First-principles data

Q: What does revTPSS give for BaWO4 [P2_1/m]?
A: The computed widest DOS gap near the Fermi level EF is 2.502 eV and the computed E_gap (HOMO-LUMO) is 2.502 eV.

Task: estimate the BEEF-vdW result for Ti2PtNiGe2 [P-4m2].
Answer: computed widest DOS gap near the Fermi level EF 0.339 eV and computed E_gap (HOMO-LUMO) 0.339 eV

Task: estimate the HSE06 result for Na2ZrGe2SO6 [P-1] (middle pair).
Answer: computed widest DOS gap near the Fermi level EF 4.537 eV, computed E_gap (HOMO-LUMO) 4.537 eV and binding energy Eb of the defect pair (negative for attraction) -0.578 eV

Task: estimate the HSE06 result for gold on the cadmium site (Au(Cd)) in wurtzstannite Cu2CdGeS4 (site fraction 1/4).
Answer: computed widest DOS gap near the Fermi level EF 1.572 eV and computed E_gap (HOMO-LUMO) 0.000 eV
In experiments on undoped Cu2CdGeS4 (orthorhombic wurtzite-like, Pmn21), the band gap is 2.05 eV (quoted from earlier experiment).

Q: What does DD-RSH-CAM give for BaBOF3 [P2_1/c]?
A: The computed widest DOS gap near the Fermi level EF is 12.06 eV and the computed E_gap (HOMO-LUMO) is 12.06 eV.

Q: What does r2SCAN give for antimony on the zinc site (Sb(Zn)) (site 2 of 2) in Zn2SiO4-I (site fraction 1/12)?
A: The computed widest DOS gap near the Fermi level EF is 2.230 eV and the computed E_gap (HOMO-LUMO) is 0.757 eV.
As measured, undoped Zn2SiO4 (willemite, R-3) has a band gap of 5.4 eV.

Task: estimate the HSE06+D3(BJ) result for bromine on the tellurium site (Br(Te)) (site 1 of 4) in ordered InTe0.5Se0.375S0.125 [P3m1] (site fraction 1/12).
Answer: computed widest DOS gap near the Fermi level EF 0.595 eV and computed E_gap (HOMO-LUMO) 0.000 eV

Q: What does HSE06 give for a neutral native gallium interstitial (Ga(i)) in NaBaGaF6 [P312] (27-atom supercell)?
A: The computed widest DOS gap near the Fermi level EF is 2.586 eV, the computed E_gap (HOMO-LUMO) is 1.783 eV, the total magnetic moment per cell is 1 Bohr magnetons and the largest local magnetic moment (spin contribution) is 0.138 Bohr magnetons.